DFT results

* 1T-HfS$_{2}$: QSGW calculated band gap 2.33 eV [lab value: band gap 2.01 eV (CdI2-type layered hexagonal, single crystal, 300 K, optical absorption)]
* tetragonal Au$_{2}$ZnSiS$_{4}$ (I-4, No. 82): DD-RSH-CAM calculated band gap 1.89 eV
* monoclinic Ge$_{4}$Si$_{5}$C$_{3}$ (Pm, No. 6): PBEsol calculated band gap 0.00 eV
* monoclinic PbZnSeTe (Cc, No. 9), fixed CdZnSeTe cell: r2SCAN calculated band gap 0.78 eV
* Lu3O4I (P4/mmm): r2SCAN calculated band gap 1.68 eV
* PtNi3Si2 (P-6m2): TM calculated band gap 0.00 eV
* tetragonal ZnWO$_{4}$ (I4$_{1}$/a, No. 88): PBE0 calculated band gap 4.14 eV
* rhombohedral AlBN$_{2}$ (R3m, No. 160), fixed GaBN$_{2}$ cell: SCAN calculated band gap 3.68 eV
* high quartz (SiO$_{2}$): LDA calculated band gap 5.40 eV [lab value: SiO2 (phase not stated): band gap 9.0 eV (indirect)]
* monoclinic Zr$_{2}$IClBr$_{4}$ (Cm, No. 8), ordered Cm structure with 33% unlike-atom pairs: HSE06+D3 calculated band gap 1.09 eV
* Ag2FeSe2O6 (R-3m): PBEsol (remark: not the ground state) calculated band gap 0.00 eV
* monoclinic ordered Ti$_{0.5}$Zr$_{0.5}$O$_{2}$ (C2/m, No. 12): WC calculated band gap 3.11 eV [lab value: Ti0.5Zr0.5O2 (alloy, Pbcn): band gap 3.65 eV (diffuse reflectance at room temperature)]
* SnNb2O6 (C2/c), +1.5% biaxial strain in the (001) plane: PBE0 calculated band gap 3.25 eV [lab value: unstrained SnNb2O6 (C2/c): band gap 2.4 eV]
* orthorhombic Zr$_{2}$PdSi$_{2}$ (Immm, No. 71), +2% uniaxial strain parallel to [010]: optB88-vdW calculated band gap 0.00 eV
* SrHg2Ga2 (P4/nmm), -1% biaxial strain in the (110) plane: PBEsol calculated band gap 0.00 eV
* trigonal Zr$_{2}$TiS$_{6}$ (P-31m, No. 162), ordered P-31m structure with 33% unlike-atom pairs: rev-vdW-DF2 calculated band gap 0.36 eV
* monoclinic C$_{7}$H$_{6}$N$_{2}$ (P2$_{1}$, No. 4), at p = 2 GPa: rVV10 calculated band gap 3.01 eV
* MnFe2Co3 (C2/m): PBEsol calculated band gap 0.00 eV
* monoclinic C$_{31}$H$_{19}$N$_{3}$ (Cc, No. 9), (001) in-plane biaxial strain of -1.5%, no out-of-plane cell relaxation: HSE06+D3(BJ) calculated band gap 3.12 eV
* rhombohedral Si$_{7}$Ge$_{2}$Sn$_{5}$ (R3m, No. 160): PBEsol calculated band gap 0.00 eV
* tetragonal GeS$_{2}$ (I-42d, No. 122), ε$_{biax}$ = -1% in the (100) plane: MS0 calculated band gap 3.26 eV [lab value: unstrained GeS2 (phase not stated): band gap 3.4 eV]
* rhombohedral Y$_{3}$ScO$_{6}$ (R3, No. 146), ε = +1.6% along [0001], all other strain components zero: r²SCAN+D3(BJ)-ATM calculated band gap 5.19 eV
* tetragonal Ta$_{5}$WCo$_{4}$ (P4/mmm, No. 123): HISS calculated band gap 0.00 eV
* monoclinic Y$_{2}$WMoGe$_{2}$C (Cm, No. 8), fixed Y$_{2}$WMoSi$_{2}$C cell: PBEsol calculated band gap 0.00 eV
* hexagonal Zr$_{4}$RuAlC$_{2}$ (P-6m2, No. 187): MS1 calculated band gap 0.00 eV
* Li10SnP2S12 (P42mc): mBEEF calculated band gap 2.58 eV
* monoclinic Hf$_{4}$Zn$_{2}$Sn$_{5}$ (P2/m, No. 10): HISS calculated band gap 0.00 eV
* tetragonal AgCu$_{2}$BiF$_{8}$ (I-4, No. 82): optB88-vdW calculated band gap 0.00 eV
* monoclinic Ag$_{2}$CdSiSeTe$_{3}$ (Cm, No. 8), ordered P1 structure with 50% unlike-atom pairs: PBEsol (remark: doubtful: the differences between the cells may be largely numerical noise or rounding) calculated band gap 0.24 eV
* monoclinic MgC$_{2}$ (C2/m, No. 12): DD-PBE0 calculated band gap 4.13 eV
* V2Pt3S6Se4 (P3m1), on the lattice of Nb2Pt3S6Se4: r²SCAN+D3(BJ) calculated band gap 0.00 eV
* Zn3Al2S5Se (R3): HSE06 calculated band gap 3.42 eV